AuInGeS4 (space group I-4, #82) | PBEsol | bulk elastic modulus 36 GPa
LiNbCoAl (space group F-43m, #216) | PET-OMat-S (machine-learned potential) | bulk elastic modulus 140 GPa
ScCo2Sn (space group Pm-3m, #221) | LDA (remark: doubtful) | bulk elastic modulus 140 GPa
HgCd3STe3 (space group R3m, #160) | Stillinger-Weber (force field) | bulk elastic modulus 47 GPa
SnGe6S2Se5 (space group C2/m, #12) | PET-MAD-S 1.6 (machine-learned potential) | bulk elastic modulus 41 GPa
Ag5Ga4 (space group I4/mmm, #139) | PET-OMAD-S (machine-learned potential) | bulk elastic modulus 87 GPa
B7Bi3As2Sb2 (space group R3m, #160) | PET-MAD-S 1.6 (machine-learned potential) | bulk elastic modulus 97 GPa
Ru3NiGa2 (space group P-3m1, #164) | PET-OMat-S (machine-learned potential) | bulk elastic modulus 206 GPa
Ca2YS3 (space group P-3m1, #164) | LDA | bulk elastic modulus 80 GPa
Cd5SeTe4 (space group I-4m2) | MACE-MPA-0 (machine-learned potential) | bulk elastic modulus 34 GPa
NbMnIrAl (space group F-43m, #216) | HSE06 | bulk elastic modulus 245 GPa
Mg2CuAlTe4 (space group I-42m, #121) | vdW-DF | bulk elastic modulus 36 GPa
seifertite (SiO2) (space group Pbcn, #60) | PET-OMAD-S (machine-learned potential) | bulk elastic modulus 303 GPa; vs experiment: SiO2 (phase not stated): bulk modulus = 37.8 GPa (298 K, crystalline, molar volume 22.69 cm3)
Fe3Cu2Co2 (space group C2/m) | MACE-MPA-0 (machine-learned potential) | bulk elastic modulus 151 GPa
Ta2MnAu9 (space group P4/mmm) | HSE06 (remark: doubtful) | bulk elastic modulus 150 GPa
LuInO3 (space group R3c, #161), on the lattice of LuBiO3 | HSE06 | bulk elastic modulus 53 GPa
HfAu4Hg (space group C2/m) | r²SCAN (remark: doubtful: it relaxed to a cell whose proportions differ from the given one's by over 8%) | bulk elastic modulus 117 GPa
PdPtB (space group Cm, #8) | PBEsol | bulk elastic modulus 222 GPa
CsSnH (space group P2_1/m, #11) | BEEF-vdW | bulk elastic modulus 10 GPa
wurtzite ZnTe (space group P63mc) | Stillinger-Weber (force field) | bulk elastic modulus 51 GPa; vs experiment: ZnTe (F-43m): bulk modulus = 51 GPa
Ta2Au (space group C2/m, #12), on the lattice of V2Au | r²SCAN | bulk elastic modulus 409 GPa
Cu4GeTe5 (space group R-3m, #166) | r²SCAN | bulk elastic modulus 73 GPa
Au7Cu (space group Fmmm) | PBEsol | bulk elastic modulus 173 GPa
Ga2AsBi (space group I-42d, #122) | PBEsol | bulk elastic modulus 53 GPa